cubic antiperovskite Mg3NSb (external pressure of 10 GPa) was studied in TM, where its volume equals 15 Å³/atom. tetragonal GaIn5S8 in I-4 (external pressure of 8 GPa) was studied in DFT-r2SCAN (remark: without LO-TO splitting), where its highest zone-center phonon frequency equals 343 cm-1. trigonal Sn3TiC4 in P3m1 was studied in DFT-PBEsol, where its elastic Debye temperature equals 456.6 K. Ga7AlS8 in P3m1 (+1% uniaxial strain along [11-20]) was studied in HSE06+D3(BJ), where its computed band gap equals 1.9 eV. triclinic GaAlZn2Ag2S6 in P1 was studied in DFT-r2SCAN (remark: without LO-TO splitting), where its highest zone-center phonon frequency equals 473 cm-1. trigonal ThCu2Sb2 in P-3m1 was studied in DFT-PBEsol, where its bulk modulus equals 87 GPa. orthorhombic Pb3BaTe4 in Cmmm was studied in DFT-PBEsol, where its volume equals 36 Å³/atom. trigonal Zr2S3Te in P3m1 (under biaxial strain of -0.5% in the (0001) plane) was studied in DFT (LDA), where its density of states within about 0.2 eV of the Fermi level equals 0.249 states/eV per atom. Within DFT-r2SCAN, rhombohedral Zn3Hg2S2Te3 in R3m (strained +1.5% in shear between [1-100] and [11-20]) (remark: without LO-TO splitting) is found to have a highest zone-center phonon frequency of 308 cm-1. Within DFT-r2SCAN, triclinic Cr2MnS4 in P-1 (remark: doubtful) is found to have a bulk modulus of 73 GPa. orthorhombic MoSi in Cmcm was studied in DFT-r2SCAN, where its electron-phonon coupling constant λ equals 0.244 and its electrons' mean free path at 300 K equals 8.690 nm. Within DFT-PBEsol, trigonal Be5HgS3Se3 in P3m1 is found to have a computed smallest direct gap of 1.317 eV. Within MACE-MPA-0 (machine-learned potential), MgCuPdZn in F-43m (remark: without LO-TO splitting) is found to have a highest zone-center phonon frequency of 259 cm-1. Within DFT-PBEsol, orthorhombic Sn3SrSe4 in Cmmm is found to have a formation energy of -0.8 eV/atom. CsVI3 in P63/mmc was studied in DFT-HSE06 (remark: not the ground state), where its lattice constant a equals 8.276 Å, its lattice constant c equals 7.005 Å, its density equals 4.512 g/cm³ and its mean distance to the nearest neighbour equals 3.123 Å. In the lab, CsVI3 (P63/mmc) shows a = 8.124, c = 6.774 Å (diffraction). Within DFT (LDA), tetragonal Mg2NaCsAs2 in P4mm is found to have a volume of 27 Å³/atom. InAl3N4 in Pm (on the lattice of GaAl3N4) was studied in DFT-HSE06, where its computed smallest direct gap equals 3.855 eV. Within HISS+SOC, tetragonal Zn2LaMg2 in I4/mmm (remark: without LO-TO splitting) is found to have a highest zone-center phonon frequency of 258 cm-1. Within DFT (LDA), cubic AlY3N in Pm-3m (using the Sc3AlN cell parameters) is found to have a density of states within about 0.2 eV of the Fermi level of 0.321 states/eV per atom. Within DFT-HSE06, orthorhombic Sn3Si in Pmma is found to have a volume of 31 Å³/atom. cubic AuNi4Sc in F-43m (uniaxially strained by +1.2% along [111]) was studied in DFT-PBEsol, where its volume equals 13 Å³/atom. Within HSE06+D3(BJ), monoclinic V4Se4BrCl3 in Cm is found to have a mean electron effective mass of 1.19 m_e. Within PET-MAD-S 1.6 (machine-learned potential), rhombohedral Zn3MgSTe3 in R3m is found to have a lowest optical phonon at the zone centre (negative if imaginary) of 61.02 cm⁻¹. Within DFT-r2SCAN, ZnReO3 in R-3 (on the lattice of ZnMnO3) (remark: without LO-TO splitting) is found to have a highest zone-center phonon frequency of 831 cm-1. hexagonal CdPd2Y in P63/mmc (external pressure of 9 GPa) was studied in LDA+SOC, where its computed band gap equals 0.0 eV. Within N12-SX, Mg3Zn3S2Te3Se in Cm (+2% uniaxial strain along [010]) is found to have a computed band gap of 2.7 eV. rutile TaO2 in P42/mnm was studied in DFT-PBEsol, where its volume equals 12 Å³/atom. When TaO2 (I41/a) is measured, the volume is 11.31 Å³/atom (diffraction). Within DFT-HSE06, tetragonal Sc2SbSe in P4/mmm is found to have an elastic constant C13 of 27.62 GPa, an elastic constant C33 of 182.1 GPa, an elastic constant C44 of 35.87 GPa, a Poisson's ratio (Hill average) of 0.243, a longitudinal speed of sound in a polycrystal of 5.228 km/s and a transverse speed of sound in a polycrystal of 3.044 km/s. cubic Cr4TaTi in F-43m (under biaxial strain of +2% in the (110) plane) was studied in DFT-PBEsol, where its lowest optical phonon at the zone centre (negative if imaginary) equals 167.2 cm⁻¹. trigonal ZnCd3S3Te in P3m1 (biaxially strained by +3% in the (0001) plane, cell otherwise fixed) was studied in PET-OMat-S (machine-learned potential), where its energy relative to the unstrained cell equals 14.23 meV/atom and its mean in-plane stress, positive in tension equals 2.660 GPa. Within PET-OMAD-S (machine-learned potential), tetragonal CuPt5Mg2 in I4/mmm is found to have a bulk modulus of 175 GPa. orthorhombic Lu4CS2 in Cmmm was studied in SevenNet-l3i5 (machine-learned potential), where its lowest optical phonon at the zone centre (negative if imaginary) equals 72.66 cm⁻¹.